First-principles data

Q: What does GGA-PBEsol give for niobium chromium selenide (NbCrSe2) [No. 187] (ε_biax = +2% in the (10-10) plane) (remark: not the ground state; doubtful)?
A: The net magnetic moment μ is 1.06 μB/atom.

Task: estimate the GGA-PBEsol result for zirconium titanium nitride (ZrTiN2) [No. 166].
Answer: formation energy per atom -1.92 eV atom⁻¹

Q: What does r2SCAN+rVV10 give for Sr2ZrHfO6 [P4mm]?
A: The formation energy per atom is -3.64 eV atom⁻¹.

Q: What does AM05 give for alpha-aluminium fluoride [No. 167]?
A: The shear modulus (VRH average) is 53.18 GPa, the E_Hill is 97.64 GPa, the elastic stiffness c11 is 95.02 GPa, the elastic stiffness c12 is -50.81 GPa and the elastic stiffness c13 is 14.83 GPa.

Task: estimate the MACE-MPA-0 (machine-learned potential) result for Ga7N3As3Bi [No. 160].
Answer: elastic stiffness c44 12.42 GPa

Q: What does GGA-PBE give for a nanosheet of Ta4SeTe (uniaxially strained in-plane by +2.25%, normal to a shortest lattice vector)?
A: The theoretical energy gap is 0.00 eV.

Q: What does GGA-PBE give for zinc-blende GaN [F-43m] (at 2 GPa)?
A: The mean clamped-ion dielectric constant is 5.854.
As measured, GaN (zinc blende, F-43m) at ambient pressure has an electronic permittivity of 5.35 (single crystal, 300 K).

Task: estimate the GGA-PBE result for W2TiRuO8 [Pm].
Answer: mean atomic volume 11.1 Å³/atom

Task: estimate the SevenNet-0 (machine-learned potential) result for ScInN2 [P3m1].
Answer: lowest zone-center optical phonon frequency (negative if imaginary) 113.1 1/cm

Q: What does GGA-PBE give for Sr2SO [No. 123] (remark: doubtful: it includes the strain energy of another functional's geometry)?
A: The formation energy per atom is -2.21 eV atom⁻¹.

Task: estimate the LDA result for tantalum(IV) sulfide [No. 205].
Answer: theoretical energy gap 0.00 eV

Task: estimate the GGA-PBE result for indium gallium aluminum antimonide (InGaAlSb3) [No. 44] (remark: doubtful).
Answer: shear modulus (VRH average) 23.62 GPa, E_Hill 59.45 GPa, VRH Poisson's ratio 0.259, Vickers hardness (empirical model) 3.567 GPa, polycrystalline longitudinal sound velocity 3.823 km/s and polycrystalline shear wave velocity 2.182 km/s

Q: What does HSE06 give for GeSiO4 [Cmmm] (+1.5% uniaxial strain along [100], other dimensions held)?
A: The theoretical energy gap is 4.22 eV.

Task: estimate the GGA-PBEsol result for the Fe-Co-Pd-Ni compound Fe7CoPdNi5 [No. 99] (ε_biax = -1.5% in the (001) plane, all other strains zero).
Answer: net magnetic moment μ 1.59 μB/atom

Q: What does GGA-PBEsol give for Ga3Al3N2As4 [No. 156]?
A: The mean atomic volume is 18.5 Å³/atom.

Q: What does r²SCAN give for Mn2ZnS3 [C2/c] (remark: not the ground state)?
A: The theoretical energy gap is 0.00 eV.

Q: What does GGA-PBE give for Al3NP2 [No. 156] (ε_biax = +3% in the (0001) plane, all other strains zero)?
A: The lowest zone-center optical phonon frequency (negative if imaginary) is 99.57 1/cm.

Q: What does GGA-PBEsol give for La5ScO9 [Cm]?
A: The me* is 1.86 m₀.

Q: What does GGA-PBEsol give for titanium zirconium nitride (Ti2ZrN3) [No. 139]?
A: The ρ is 6.162 g/cc, the average nearest-neighbor distance is 2.086 Å, the lattice parameter a is 3.079 Å, the lattice parameter c is 13.02 Å and the ⟨dNN⟩ (Ti site, 6-fold coordination) is 2.168 Å.

Q: What does SevenNet-0 (machine-learned potential) give for TiTaCr2C2 [P4mm]?
A: The mean atomic volume is 11.0 Å³/atom.

Task: estimate the r²SCAN result for Ga3Al3As5Sb [No. 156] (ε_biax = +1% in the (0001) plane).
Answer: lowest zone-center optical phonon frequency (negative if imaginary) 39.44 1/cm

Task: estimate the TPSS result for vanadium boride (V3B2) [No. 127].
Answer: mean density of states in a window of roughly ±0.2 eV centred on EF 0.357 states/eV per atom

Task: estimate the GGA-PBEsol result for SnGe [P3m1] (+2.4% biaxial strain in the (0001) plane, other dimensions held).
Answer: mean density of states in a window of roughly ±0.2 eV centred on EF 0.107 states/eV per atom, elastic strain energy 11.17 meV per atom and mean in-plane stress (negative in compression) 2.663 GPa

Q: What does GFN1-xTB (tight binding) give for gallium aluminum arsenide (GaAlAs2) [No. 8] (R3m ordering)?
A: The mean atomic volume is 22.8 Å³/atom.

Q: What does PET-OMAD-S (machine-learned potential) give for zirconium tungsten molybdenum nitride (ZrW2MoN4) [No. 156] (uniaxial strain ε = +1% along [11-20])?
A: The elastic strain energy is 1.356 meV per atom and the σ_uniaxial (tensile > 0) is 4.110 GPa.

Q: What does GGA-PBE give for copper indium oxide [No. 99] (pressurized to 16 GPa)?
A: The mean atomic volume is 11.0 Å³/atom.
Measurements on CuInO2 (R-3m) at ambient pressure find a volume of 13.60 Å³/atom (diffraction).

Q: What does RPBE give for KAgBrI [No. 160] (pressurized to 1.5 GPa)?
A: The theoretical energy gap is 2.40 eV.

Task: estimate the HSE06@PBE result for Cs2Cd2Sb2SeS5 [Cm].
Answer: theoretical energy gap 1.84 eV

Task: estimate the PET-OMat-S (machine-learned potential) result for indium aluminum arsenide (In5AlAs6) [No. 8] (uniaxial strain ε = -1.5% along [100]).
Answer: elastic strain energy 1.453 meV per atom and σ_uniaxial (tensile > 0) -1.132 GPa

Task: estimate the MACE-MPA-0 (machine-learned potential) result for ZnGaS2Cl [No. 10].
Answer: lowest zone-center optical phonon frequency (negative if imaginary) -154.4 1/cm

Task: estimate the GGA-PBEsol result for WSe3 [P4/nmm] (remark: doubtful: it includes the strain energy of another functional's geometry).
Answer: formation energy per atom 0.26 eV atom⁻¹

Task: estimate the GGA-PBEsol result for ScHfCu2 [P4/mmm].
Answer: lattice parameter a 3.195 Å, lattice parameter c 6.459 Å, ρ 8.827 g/cc, average nearest-neighbor distance 2.760 Å, min. Cu–1NN distance 2.742 Å and longest Cu bond length in the first coordination shell 3.351 Å